Compound & Symmetry & Case & Method & Remark & Result & measured \\
\hline
Sn$_2$GeSi & P3m1 & - & WC & - & density of states within about 0.4 eV of the Fermi energy 0.131 states/eV per atom & - \\
Sb4SeTe5 & - & sheet & PBEsol+D3(BJ) & - & VBM depth below vacuum 4.90 eV & - \\
hcp Ag & P63/mmc & (11-20) surface, 8.8 Å film & DFT-LDA & doubtful & density of states within about 0.2 eV of the Fermi energy 0.205 states/eV per atom & - \\
Hf$_2$Ti$_2$NbN$_5$ & Cm & neutral Ti-on-Hf antisite (site 2 of 2), cell size N$_{atoms}$ = 30 & DFT (PBEsol) & - & mean radial displacement of the defect's first coordination shell (positive outward) -0.028 Å; largest displacement magnitude among host-lattice atoms 0.074 Å & - \\
Zn6Te4SSe & P-4m2 & - & DFT-LDA & - & electron band mass 0.09 m_0 & - \\
Bi$_8$Te$_5$Se & P2/m & - & HSE06 hybrid DFT & doubtful: it includes the strain energy of another functional's geometry & ΔE$_{mix}$ vs. R-3m Bi$_4$Te$_3$ and R-3m Bi$_4$Se$_3$ -3.883 meV per atom & - \\
TiSiN$_2$O & Cc & (010) facet, film thickness 5.8 Å & MACE-MPA-0 (machine-learned potential) & - & surface energy σ 1.29 J/m2 & - \\
ThCr2Si2-type BaRu2As2 & I4/mmm & Si substituting for As, 10% Si & DFT (PBEsol) & - & lattice parameter along the a axis 4.161 Å; c-axis lattice parameter 11.87 Å; average distance from the impurity site to the 4 nearest atoms 2.335 Å; ΔV$_{atom}$/V$_{atom}$ -0.697 % & - \\
GaAl4As5 & Imm2 & - & AM05 & doubtful: it includes the strain energy of another functional's geometry & E$_f$ -0.38 eV per atom & - \\
Ga$_3$PSb$_2$ & P3m1 & S incorporated on the P sublattice (site 1 of 2), sublattice concentration 1/6 & DFT (PBE) & - & substitutional energy 0.02 eV & - \\
TiZrPTe$_2$ & - & two-dimensional crystal & DFT (PBE) & - & density of states within about 0.4 eV of the Fermi energy 0.444 states/eV per atom & - \\
wurtzite GaAs & P6$_3$mc & (10-10) facet, film thickness 6.9 Å & RPBE+D3 & - & conduction band minimum below the vacuum level 3.51 eV & GaAs (F-43m): electron affinity = 4 eV \\
Ga2AlP2As & P3m1 & (11-20) surface, 7.8 Å film & DFT (PBEsol) & - & VBM depth below vacuum 5.36 eV & - \\
PtSeTe & P3m1 & S incorporated on the Se sublattice, sublattice concentration 1/9 & PBE+D3(BJ) & doubtful & density of states within about 0.4 eV of the Fermi energy 0.328 states/eV per atom & - \\
Mg$_4$SiGe & P4/mmm & - & DFT (PBE) & - & lattice parameter along the a axis 4.515 Å; c-axis lattice parameter 6.386 Å & - \\
IrSi & P2$_1$3 & - & DFT (PBEsol) & - & volume 13.2 A^3/atom & IrSi (Pnma): volume = 13.99 Å³/atom (diffraction) \\
SrTiO3 & P4/mmm & Ta substituting for Ti, under -0.75% of biaxial strain in the (001) plane, 1 in 8 & rSCAN & doubtful: it includes the strain energy of another functional's geometry & substitutional energy 0.88 eV & - \\
Cd$_2$SeTe & P4/nmm & (100) facet, film thickness 8.3 Å & r2SCAN meta-GGA & - & conduction band minimum below the vacuum level 3.75 eV & - \\
RbKSn$_2$O$_3$ & R-3m & neutral vacancy on the O sublattice, 28-atom supercell, +1% in-plane biaxial strain, (0001)-oriented in the ordered crystal's frame, pure-element reservoirs & MACE-MPA-0 (machine-learned potential) & - & formation energy 3.91 eV & - \\
Si4GeC3 & P-43m & neutral Si-on-Ge antisite, 32-atom cell & DFT (PBEsol) & doubtful & density of states within about 0.4 eV of the Fermi energy 0.117 states/eV per atom & - \\
InGaSb$_2$ & P3m1 & (11-20) facet, film thickness 6.7 Å & DFT (PBEsol) & - & conduction band minimum below the vacuum level 4.45 eV & - \\
Ge7C & P-43m & neutral C vacancy, 32-atom cell, C-rich & DFT (PBE) & - & formation energy -0.52 eV & - \\
CuO & P4$_2$/mmc & (101) facet, film thickness 5.0 Å & DFT (PBEsol) & - & density of states within about 0.2 eV of the Fermi energy 0.654 states/eV per atom & - \\
ZrO$_2$ & - & film, in (100) orientation,, approximately 9 Å thick & DFT (PBEsol) & - & conduction band minimum below the vacuum level 2.13 eV & - \\
SnSi4C5 & P3m1 & Ga substituting for Si (site 4 of 4), 1 in 16 & r2SCAN meta-GGA & - & computed maximum bandgap in the neighbourhood of the Fermi energy 1.560 eV; computed ε(lowest unoccupied) − ε(highest occupied) 0.000 eV & - \\
Ge4Si3 & Cm & neutral Ge-on-Si antisite (site 6 of 6), 42-atom cell, Ge-rich & DFT (PBEsol) & - & formation energy 0.01 eV & - \\
orthorhombic GeS & Pnma & - & DFT-LDA & - & volume 19.0 A^3/atom & volume = 20.54 Å³/atom (diffraction) \\
rhombohedral LiNbO$_3$ & R3c & - & PW91 & - & computed E$_{gap}$ 3.52 eV & band gap = 4.0 eV (trigonal) \\
BiAsSeTe$_2$ & - & two-dimensional crystal & revTPSS & doubtful: it includes the strain energy of another functional's geometry & E$_f$ -0.14 eV per atom & - \\
WGeSi & Cm & (010) surface, 6.9 Å film & DFT (PBEsol) & - & average nearest-neighbour interatomic distance 2.545 Å; distance between the top and bottom atomic planes of the slab 4.964 Å; minimum interatomic distance 2.491 Å & - \\
TaNb$_2$CN$_2$ & Immm & (001) facet, film thickness 4.7 Å & DFT (PBEsol) & - & surface energy σ 2.09 J/m2 & - \\
Pt$_8$GeSi$_3$ & C2/m & neutral vacancy on the Si sublattice (site 2 of 2), pure-element reservoirs, 24-atom supercell & r2SCAN meta-GGA & - & formation energy 2.87 eV & - \\